Computed values

rev-vdW-DF2 run on Sn2PtS6 (P-3m1) finished: cell volume per atom = 21.5 Å³/atom
PET-OMat-S (machine-learned potential) run on C₂CuK (P4₂/mmc, No. 131) finished: cell volume per atom = 23.4 Å³/atom; vs experimental value: volume 22.92 Å³/atom (diffraction)
r2SCAN+D3(BJ) run on Ti3Sn2S5Se5 (P3m1), at 6 GPa finished: cell volume per atom = 19.7 Å³/atom
PET-MAD-S 1.6 (machine-learned potential) run on CaZnAl (P-62m) finished: cell volume per atom = 21.0 Å³/atom